First-principles data

Cs2PbO3 (Cmcm) / DFT (PBEsol) / lattice constant a: 11.26 angstrom / cell parameter along the b axis: 7.745 angstrom / c-axis length: 6.072 angstrom / density: 6.534 g cm⁻³ / nearest-neighbor distance averaged over all atoms: 2.380 angstrom
tetragonal ordered GaP0.4As0.4Sb0.2 (I-4m2, no. 119), +1.2% biaxial strain in the (001) plane / DFT (PBEsol) / lattice constant a: 4.056 angstrom / c-axis length: 27.92 angstrom / density: 4.933 g cm⁻³ / nearest-neighbor distance averaged over all atoms: 2.445 angstrom / minimum first-shell distance around As: 2.461 angstrom / first-shell As bond distance (max.): 2.462 angstrom
monoclinic LiGaS2 (P2_1, no. 4) / DFT (PBEsol) / lattice constant a: 6.541 angstrom / cell parameter along the b axis: 6.192 angstrom / c-axis length: 8.020 angstrom / density: 2.879 g cm⁻³ / nearest-neighbor distance averaged over all atoms: 2.282 angstrom / lattice angle β of the conventional cell: 90.05 °; vs experiment: LiGaS2 (Pna21): density = 2.94 g/cm³ (calculated X-ray density)
rhombohedral In2NP (R-3m, no. 166) / DFT (PBEsol) / lattice constant a: 3.526 angstrom / c-axis length: 18.23 angstrom / density: 6.969 g cm⁻³ / nearest-neighbor distance averaged over all atoms: 2.481 angstrom
orthorhombic SmMn5Ga7 (Imm2, no. 44) / DFT (PBE) / lattice constant a: 5.174 angstrom / cell parameter along the b axis: 8.704 angstrom / c-axis length: 8.774 angstrom
rhombohedral Hf4TiCN4 (R3m, no. 160) / DFT (PBEsol) / lattice constant a: 3.165 angstrom / c-axis length: 38.48 angstrom / density: 12.38 g cm⁻³ / nearest-neighbor distance averaged over all atoms: 2.220 angstrom / minimum first-shell distance around Hf: 2.217 angstrom / first-shell Hf bond distance (max.): 2.279 angstrom
Y2VPO8 (I-4m2), -1% biaxial strain in the (001) plane / r2SCAN meta-GGA / lattice constant a: 6.956 angstrom / c-axis length: 6.195 angstrom / density: 4.296 g cm⁻³ / nearest-neighbor distance averaged over all atoms: 1.733 angstrom / minimum first-shell distance around P: 1.543 angstrom / first-shell P bond distance (max.): 1.543 angstrom
tetragonal ordered PbS0.5Se0.5 (P4/nmm, no. 129), at 1.5 GPa / rVV10 / lattice constant a: 4.300 angstrom / c-axis length: 12.18 angstrom / density: 7.747 g cm⁻³ / nearest-neighbor distance averaged over all atoms: 2.996 angstrom / minimum distance from Pb to any other atom: 2.970 angstrom
trigonal ordered Hf0.2Ti0.8Se2 (P-3m1, no. 164), -0.75% biaxial strain in the (0001) plane / PBE+D3(BJ) / lattice constant a: 3.508 angstrom / c-axis length: 29.51 angstrom / density: 6.125 g cm⁻³ / nearest-neighbor distance averaged over all atoms: 2.563 angstrom / minimum first-shell distance around Hf: 2.630 angstrom / first-shell Hf bond distance (max.): 2.630 angstrom
rhombohedral ordered Mg2Si0.5Ge0.5 (R-3m, no. 166), +1.6% biaxial strain in the (0001) plane / DFT (PBE) / lattice constant a: 4.590 angstrom / c-axis length: 21.96 angstrom / density: 2.461 g cm⁻³ / nearest-neighbor distance averaged over all atoms: 2.752 angstrom / minimum first-shell distance around Ge: 2.762 angstrom / first-shell Ge bond distance (max.): 2.804 angstrom
Pt2Si (P63/mmc), at 16 GPa / DFT (PBEsol) / lattice constant a: 4.078 angstrom / c-axis length: 5.638 angstrom / density: 17.10 g cm⁻³ / nearest-neighbor distance averaged over all atoms: 2.485 angstrom; vs experiment: Pt2Si (I4/mmm) at ambient pressure: density = 16.268 g/cm³ (X-ray)
dolomite-type BaB2TiO6, +2% uniaxial strain along [0001] / DFT (PBEsol) / lattice constant a: 5.008 angstrom / c-axis length: 16.63 angstrom / density: 4.177 g cm⁻³ / nearest-neighbor distance averaged over all atoms: 1.571 angstrom / minimum first-shell distance around O: 1.377 angstrom / first-shell O bond distance (max.): 1.377 angstrom; vs experiment: unstrained BaB2TiO6 (R-3): a = 5.021, c = 16.384 Å (diffraction)